Computed values

Within LDA, ordered W<sub>0.75</sub>Mo<sub>0.25</sub>Te<sub>2</sub> (Pm, #6) is found to have a density of states within about 0.4 eV of the Fermi level of 0.323 states/eV per atom.
Al5GaAs4Sb2 (P1) was studied in PBE, where its mean electron mass equals 0.08 m_e.
cobalt carbonate (CoCO<sub>3</sub>) (R-3c, #167) (ε_[0001] = +1.5%, uniaxial) was studied in CHGNet 0.3.0 (machine-learned potential), where its lowest optical phonon at the zone centre (negative if imaginary) equals 77.86 cm⁻¹.
RuIr (P4/mmm, #123) was studied in revPBE, where its volume equals 14 Å³/atom.
Within PBEsol, YScN<sub>2</sub> (C2/m, #12) is found to have a volume of 13 Å³/atom.
Within PBE, ordered Hg<sub>0.5</sub>Zn<sub>0.5</sub>Te (P-4m2, #115) (ε_[001] = -3%, uniaxial) is found to have a mean transverse strain of 1.159 %.
Within r²SCAN+rVV10, Ca4Bi2O (I4/mmm) is found to have a volume of 26 Å³/atom.
Within LDA, AlB<sub>7</sub>P<sub>8</sub> (Pmm2, #25) (remark: doubtful: it includes the strain energy of another functional's geometry) is found to have an energy of formation of 0.1 eV/atom.
Within LDA, FeOCl-type titanium nitride bromide (under biaxial strain of -1.5% in the (001) plane) is found to have a volume of 17 Å³/atom. When unstrained TiNBr (Pmmn) is measured, the volume is 18.26 Å³/atom (diffraction).
Within SevenNet-0 (machine-learned potential), Ta<sub>2</sub>NbCrN<sub>4</sub> (P3m1, #156) (under biaxial strain of -0.75% in the (11-20) plane) (remark: doubtful: it relaxed to a cell whose proportions differ from the given one's by over 8%) is found to have an energy relative to the unstrained cell of 0.971 meV/atom and a mean in-plane stress, positive in tension of -1.711 GPa.
Within MS2, Fe<sub>3</sub>CoPt<sub>2</sub> (P3m1, #156) is found to have a net moment of 1.8 μB/atom.
YAl<sub>3</sub>O<sub>6</sub> (R3, #146) (ε_[0001] = +2.4%, uniaxial) was studied in r²SCAN, where its calculated smallest direct gap equals 6.057 eV.
Within PBEsol, NbSiC<sub>2</sub> (P3m1, #156) is found to have a lattice constant a of 3.201 Å, a lattice constant c of 16.41 Å, a density of 4.963 g/cm³ and a mean distance to the nearest neighbour of 1.961 Å.
Within PBEsol, Ge2Y2Te5 (P-3m1) is found to have a mean electron mass of 0.17 m_e.
tausonite (strontium titanate) was studied in PBE, where its volume equals 12 Å³/atom. When it is measured, the volume is 11.85 Å³/atom (diffraction).
sodium bismuth sulfide (NaBiS<sub>2</sub>) (P-6m2, #187) was studied in PET-OMAD-S (machine-learned potential), where its volume equals 29 Å³/atom.